Compound & Symmetry & System & experiment & Method & Remark & Result \\
\hline
ScIn2GaN4 & Cmmm & - & - & revPBE & doubtful: it includes the strain energy of another functional's geometry & ΔE$_{f}$ -0.10 eV per atom \\
trigonal tantalum hemicarbide & P-31m, trigonal & - & Ta2C (P-3m1): volume 13.77 Å³/atom (293 K, diffraction) & PET-MAD-S 1.6 (machine-learned potential) & - & cell volume per atom 13.7 Å^3/atom \\
InAlB2P4 & R3m & neutral In vacancy, 32-atom cell & - & r²SCAN & - & mean outward relaxation of the nearest neighbours around the defect -0.522 Å; maximum host-atom displacement Δr$_{max}$ 0.740 Å \\
ZrMo2O8 & - & Nb substituting for Mo in a sheet, 25% Nb & - & LAK & doubtful & valence band maximum below the vacuum level 8.69 eV \\
beta-silicon nitride & P6$_{3}$/m, hexagonal & (0001) facet, 4.4 Å film & bulk Si3N4 (γ, spinel, Fd-3m): band gap 5.05 eV (direct) & GLLB-SC & - & computed direct gap E$_{g}$,dir 3.502 eV \\
Na2CuW2O8 & P-1 & - & - & GGA-PBE & doubtful & magnetic moment per atom 0.08 μ_B/atom \\
TiHfGeSi$_{3}$ & - & (100)-oriented film, about 9 Å thick (on the ordered crystal's own axes), with Sn for the outermost Ge & - & GGA-PBE & - & vacuum work function 4.09 eV \\
orthorhombic ordered Hf$_{0.75}$Zr$_{0.25}$N & Imm2, orthorhombic & - & - & LDA & - & cell volume per atom 11.2 Å^3/atom \\
tetragonal FeZr$_{2}$ & - & $\mathrm{Mn_{Fe}}$, 12.5% Mn & - & r²SCAN & - & unit-cell edge length a 6.226 Å; cell length c 5.755 Å; avg. dopant–NN distance (10 neighbors) 2.740 Å; relative variation of the volume per atom 0.125 % \\
trigonal Cd$_{3}$S$_{2}$Se & P3m1, trigonal & (11-20) facet, 4.3 Å film & - & PET-OMat-S (machine-learned potential) & - & surface energy σ 0.25 J/m2 \\
trigonal titanium molybdenum carbide (TiMoC) & P3m1, trigonal & - & - & GGA-PBE & - & DOS near E$_{F}$ (about ±0.2 eV) 0.625 states/eV per atom; average Fermi velocity 1.983 10⁵ m/s; c$_{11}$ 396.2 GPa; c$_{12}$ 148.5 GPa; c$_{13}$ 113.4 GPa; c$_{33}$ 394.9 GPa \\
CoNiTi2O6 & R3 & - & - & r2SCAN+rVV10 & not the ground state & computed electronic gap between occupied and empty levels 1.293 eV \\